SevenNet-0 (machine-learned potential) gives Ni1 Te2 Zr6 (space group P$\bar{6}$2m) ((0001)-plane biaxial strain: +3.6%) a volume of 22 Å³/atom.
HSE gives Sr2ZrRuO6 (space group I4/m) (-1.5% biaxial strain in the (001) plane) a largest spin moment on one atom of 1.556 μB.
In experiments on Ge1 Mg2 O4 (spinel, Fd-3m), the optical gap is 5.1 eV (film, spectroscopic ellipsometry). PW91 predicts that Ge1 Mg2 O4 (space group Fd$\bar{3}$m) has a calculated smallest direct gap of 3.104 eV.
GGA-PBEsol gives Fe1 Mn1 O3 (space group R3c) (under 6 GPa pressure) a largest spin moment on one atom of 2.216 μB.
GGA-PBE gives ordered Ta$_{0.5}$Nb$_{0.5}$N (space group P$\bar{6}$m2) (+3.6% [1$\bar{1}$00] uniaxial strain, lateral dimensions fixed) (remark: doubtful) a density of states within about 0.2 eV of the Fermi level of 0.067 states/eV per atom.
revPBE predicts that Lu2 S1 Se2 (space group P$\bar{6}$m2) has a calculated smallest direct gap of 1.841 eV.
GGA-PBE predicts that As1 Ba1 Ni2 P1 (space group P4mm) (ferromagnetic (100) planes stacked antiferromagnetically) has a volume of 19 Å³/atom.
r²SCAN predicts that N2 V1 Zr1 (space group P4/mmm) has a density of states within about 0.2 eV of the Fermi level of 0.410 states/eV per atom and a mean Fermi velocity of 4.362 10⁵ m/s.
r²SCAN gives melilite-type Sr$_2$MgGe$_2$O$_7$ (+0.5% uniaxial deformation along [001]) a mean electron mass of 0.42 m_e.
AM05 gives As2 Au1 Co1 Si2 (space group R3m) (fixed CoZnSi$_2$As$_2$ cell) a density of states within about 0.2 eV of the Fermi level of 0.526 states/eV per atom.
GGA-PBE gives CrCoAs (space group P-62m) (remark: not the ground state) a net moment of 1.1 μB/atom.
GGA-PBEsol predicts that Cd3 Se1 Te2 (space group I$\bar{4}$m2) has a mean electron mass of 0.05 m_e.
GGA-PBEsol predicts that ordered TiTaSi$_{1.5}$Ge$_{0.5}$ (space group Pmm2) ((001)-plane biaxial strain: +1.2%) has a density of states within about 0.2 eV of the Fermi level of 0.520 states/eV per atom, an energy relative to the unstrained cell of 4.523 meV/atom and a mean in-plane stress, positive in tension of 3.725 GPa.
GGA-PBE gives α-quartz SiO2 (space group P3221) (+1% biaxial strain in the (0001) plane) (remark: doubtful) a hole mass (harmonic mean over directions) of 3.402 m_e.
PBE+D3 predicts that Cd2SeTe (space group P3m1) (+3% biaxial strain in the (0001) plane) (remark: without LO-TO splitting) has a top optical phonon of 170 cm-1.
Experimentally, unstrained Li2 S1 (Fm-3m) has a highest zone-centre phonon of 373 cm⁻¹ (powder, Raman spectroscopy). PET-MAD-S 1.6 (machine-learned potential) gives Li2 S1 (space group Fm$\bar{3}$m) (fixed Li$_2$Se cell) (remark: without LO-TO splitting) a top optical phonon of 305 cm-1.
SCAN gives C2 Ta3 (space group P6$_3$/mmc) (remark: doubtful: it includes the strain energy of another functional's geometry) an energy of formation of -0.4 eV/atom.
PBEsol0 gives Bi1 In2 La1 O6 (space group P$\bar{3}$m1) ((0001)-plane biaxial strain: -1.6%) a calculated band gap of 3.0 eV.
r2SCAN0 gives ordered Hf$_{0.5}$Zr$_{0.25}$Ti$_{0.25}$O$_2$ (space group I$\bar{4}$2m) a calculated smallest direct gap of 6.212 eV.
GGA-PBE gives As1 B3 In3 P5 (space group P3m1) a volume of 19 Å³/atom.
revPBE gives B2 Mo1 Ru1 W1 (space group Cmmm) (remark: doubtful: it includes the strain energy of another functional's geometry) an energy of formation of -0.3 eV/atom.
PET-OMAD-S (machine-learned potential) predicts that S6 Si1 W6 Zn1 (space group P$\bar{6}$) has a bulk modulus of 71 GPa.
PET-OMat-S (machine-learned potential) predicts that Co3 Mo1 (space group Pm$\bar{3}$m) (fixed NbCo$_3$ cell) has a bulk modulus of 182 GPa.
r²SCAN gives Na3CrB2O6 (space group P21/c) a largest spin moment on one atom of 2.850 μB.